Calculated properties

compound; space group; theory; result; expt.
A15 Zr3Au; -; optB88-vdW; E_form -0.38 eV atom⁻¹; -
SmScO3; Pnma; LDA; volume per atom 12.1 Å³ per atom; volume = 12.70 Å³/atom (diffraction)
RhGa3; P4_2/mnm; r2SCAN0; volume per atom 16.9 Å³ per atom; RhGa3 (Cmc21): volume = 15.56 Å³/atom (diffraction)
chalcopyrite CdSnAs2; I-42d; vdW-DF2; incompressibility 37 GPa; -